{"compound": "Hg4S3Te", "space_group": "P-4m2", "system": "Pmm2 order", "method": "DFT-LDA", "volume [Å³ per atom]": 26.9}
{"compound": "orthorhombic ordered Mg0.5Zn0.5", "space_group": "Pmma", "method": "r2SCAN meta-GGA", "volume [Å³ per atom]": 17.3}
{"compound": "marcasite-type RuAs2", "space_group": "Pnnm", "method": "DFT-LDA", "volume [Å³ per atom]": 16.6, "measured": "volume = 16.61 Å³/atom (diffraction)"}
{"compound": "tetragonal PbSnSeTe", "space_group": "P4/mmm", "method": "PET-OMat-S (machine-learned potential)", "volume [Å³ per atom]": 31.8}
{"compound": "B8 aluminum arsenide", "method": "PBE+D3(BJ)", "volume [Å³ per atom]": 17.9, "measured": "AlAs (F-43m): volume = 22.67 Å³/atom (diffraction)"}
{"compound": "orthorhombic CaCdPCl", "space_group": "Pmm2", "method": "PET-OMat-S (machine-learned potential)", "volume [Å³ per atom]": 24.3}
{"compound": "trigonal Cd4Mg2S3Se3", "space_group": "P-3m1", "method": "DFT (PBE)", "volume [Å³ per atom]": 21.2}
{"compound": "NiAgCu4Al2", "space_group": "R3m", "system": "+0.8% uniaxial strain along [11-20]", "method": "EAM (force field)", "volume [Å³ per atom]": 13.8}
{"compound": "hexagonal NbSSe", "space_group": "P-6m2", "method": "PBE+D3(BJ)", "volume [Å³ per atom]": 19.9}
{"compound": "tetragonal BaCaPd4As4", "space_group": "I4/mmm", "method": "r2SCAN meta-GGA", "volume [Å³ per atom]": 20.7}
{"compound": "rhombohedral Ca2P", "space_group": "R-3m", "system": "-0.5% biaxial strain in the (0001) plane", "method": "PBE+D3(BJ)", "volume [Å³ per atom]": 32.6}
{"compound": "monoclinic NbMoO4", "space_group": "C2/m", "system": "-1.2% biaxial strain in the (010) plane", "method": "r2SCAN meta-GGA", "volume [Å³ per atom]": 11.2}
{"compound": "BC8 germanium", "system": "+3% biaxial strain in the (110) plane", "method": "GFN1-xTB (tight binding)", "volume [Å³ per atom]": 23.5, "measured": "unstrained Ge (Fd-3m): volume = 22.64 Å³/atom (298 K, diffraction)"}
{"compound": "trigonal Zn3S2Se", "space_group": "P3m1", "system": "+2.4% biaxial strain in the (11-20) plane", "method": "DFT (PBE)", "volume [Å³ per atom]": 22.0}
{"compound": "monoclinic TiIrPd2Si4", "space_group": "Pm", "method": "DFT (PBEsol)", "volume [Å³ per atom]": 14.1}
{"compound": "anatase hafnium oxide", "method": "PET-OMat-S+D3(BJ) (machine-learned potential)", "volume [Å³ per atom]": 14.0, "measured": "HfO2 (P21/c): volume = 11.53 Å³/atom (diffraction)"}